First-principles data

Calculations on ZrNi2Be3 (space group P6/mmm) with r²SCAN yield a ΔE_f of -0.35 eV per atom. With r2SCAN+rVV10, we obtain for HgZn2Cl6 (space group C2/m) a cell volume per atom of 23.9 Å^3/atom. With r²SCAN, we obtain for CuAu7 (space group C2/m) a D_calc of 17.54 g/cm³, an E_hull (compound itself excluded from the hull) of 41 meV per atom and a D(E_F) of 0.24 per eV per atom. With r²SCAN, we obtain for phosphorus oxynitride (PON) (space group P41) a ΔE_f of -1.27 eV per atom. When PON (alloy, I-42d) is measured, the formation enthalpy is -371.7 kJ/mol (298 K, high-temperature solution calorimetry in sodium molybdate melt). Calculations on Ca3PtI4 (space group P-3m1) with r2SCAN+rVV10 yield a D_calc of 4.81 g/cm³, an E_hull (compound itself excluded from the hull) of 107 meV per atom and a cohesive energy E_c of 3.83 eV per atom. With r2SCAN+rVV10, we obtain for BaTbCuS3 (space group Cmcm) (remark: 4f moments left out) a net magnetic moment μ of 0.00 μ_B/atom. With r²SCAN, we obtain for VB2N2 (space group P63/mmc) a net magnetic moment μ of 0.00 μ_B/atom. With r²SCAN, we obtain for Mn3Ni8BeAl4 (space group P4/mmm) a net magnetic moment μ of 0.91 μ_B/atom. With PBE, we obtain for Ca2Zr5O12 (space group P1) a net magnetic moment μ of 0.00 μ_B/atom. Calculations on YHCl2 (space group P63/mmc) with HSE06 yield a computed minimum direct energy gap of 5.37 eV. With PBE, we obtain for Ba3Ho4O9 (space group R32) a cell volume per atom of 17.1 Å^3/atom. When Ba3Ho4O9 (R3) is measured, the volume is 16.86 Å³/atom (diffraction). Calculations on Cu2S (space group P4/nmm) with r2SCAN+rVV10 yield a D_calc of 5.15 g/cm³, an E_hull (compound itself excluded from the hull) of 77 meV per atom and a cohesive energy E_c of 3.93 eV per atom. Measurements on Cu2S (P21/c) find a density of 5.8 g/cm³ (given as specific gravity). Measurements on Cu2S (phase not stated) find a cohesive energy of 3.55 eV per atom (heats of formation). Calculations on lanthanum sulfide iodide (LaSI) (space group R-3m) with HSE06 yield a computed energy band gap of 3.52 eV. With r²SCAN, we obtain for potassium metaantimonate (KSbO3) (space group Pm-3m) a cell volume per atom of 12.4 Å^3/atom. In experiments on KSbO3 (R-3), the volume is 15.11 Å³/atom (diffraction). With r²SCAN, we obtain for BiRuI (space group P21/m) a ΔE_f of 0.10 eV per atom. With r²SCAN, we obtain for RbCu3PdO6 (space group P-3m1) (remark: the magnetic order is undecided) a largest site-resolved magnetic moment of 0.43 μB, a volume magnetization μ_0M of 0.12 T, an absolute value of the spin polarization at E_F of 100 % and an energy change from FM to the most stable non-FM ordering of 0.0 meV per magnetic atom. With HSE06, we obtain for Ba2YAg5S6 (space group C2/m) a net magnetic moment μ of 0.00 μ_B/atom. With r²SCAN, we obtain for K8Cu3O8 (space group P-1) a ΔE_f of -1.18 eV per atom. With HSE06, we obtain for Hg2InTaO6 (space group P21/c) a computed minimum direct energy gap of 2.21 eV, a D_calc of 10.44 g/cm³ and an E_hull (compound itself excluded from the hull) of 101 meV per atom. With r²SCAN, we obtain for BaSrSnO4 (space group C2/m) a cell volume per atom of 15.7 Å^3/atom. With HSE06, we obtain for CrO2Cl2 (space group P21) a computed minimum direct energy gap of 3.50 eV. Calculations on NiRh3Be3 (space group R-3) with r²SCAN yield a D_calc of 8.80 g/cm³, an E_hull (compound itself excluded from the hull) of 38 meV per atom, a cohesive energy E_c of 5.13 eV per atom and a D(E_F) of 0.44 per eV per atom. With r²SCAN, we obtain for Ho3Os4Ge13 (space group Pm-3n) (remark: 4f moments left out) a net magnetic moment μ of 0.00 μ_B/atom. Calculations on Co2AlB2 (space group Cmmm) with PBE yield a cell volume per atom of 9.0 Å^3/atom.